First-principles data

α-lead dioxide (Pbcn, No. 60)
functional: DFT (r2SCAN)
lattice parameter a: 5.045 Å
lattice parameter b: 5.949 Å
unit-cell parameter c: 5.478 Å
mass per unit volume: 9.664 g/cm3
average nearest-neighbor distance: 2.137 Å
mean bond length at the O site for 3-fold coordination: 2.183 Å
observed: a = 4.947, b = 5.951, c = 5.497 Å (diffraction, on the paper's own axes), density = 9.8 g/cm³ (α (columbite), X-ray)